Simulation summary

Ag2MnSiSe4 (space group Pmn21) | r²SCAN | volume: 24.8 Å³/atom
LiYNiF6 (space group P42nm) | r2SCAN+U | volume: 12.5 Å³/atom
MgGa (space group I41/a) | r²SCAN | volume: 19.0 Å³/atom [experimental value: volume = 19.16 Å³/atom (diffraction)]
NiAs-type BeTe | r²SCAN | volume: 19.4 Å³/atom
Ca3CdO4 (space group Imm2) | HSE06 | volume: 16.1 Å³/atom
cubic calcium rhodium carbide CaRh<sub>3</sub>C (space group Pm-3m) | r²SCAN | volume: 14.1 Å³/atom
tetragonal indium oxide InO (space group I4/mmm) | r²SCAN | volume: 18.2 Å³/atom
Co2ZnGe (space group Fm-3m) | r²SCAN | volume: 11.5 Å³/atom
orthorhombic neodymium bismuth aluminum oxide NdBiAl<sub>2</sub>O<sub>6</sub> (space group Imm2) | r2SCAN+rVV10 | volume: 10.6 Å³/atom
Sc2Se2S (space group C2/m) | r²SCAN | volume: 23.1 Å³/atom
Rb2TlSbBr6 (space group Fm-3m) | r2SCAN+rVV10 | volume: 39.5 Å³/atom
epsilon-Ag<sub>2</sub>V<sub>4</sub>O<sub>11</sub> (space group C2/m) | r²SCAN | volume: 12.0 Å³/atom [experimental value: volume = 12.13 Å³/atom (diffraction)]
Tl2BiSbTe4 (space group P2/m) | r2SCAN+rVV10 | volume: 34.0 Å³/atom
tetragonal silver germanide Ag<sub>3</sub>Ge (space group I4/mmm) | r²SCAN | volume: 17.4 Å³/atom
orthorhombic yttrium germanide Y<sub>2</sub>Ge<sub>3</sub> (space group Immm) | r²SCAN | volume: 21.8 Å³/atom
Ag2BeSiSe4 (space group I-4) | HSE06 | volume: 22.4 Å³/atom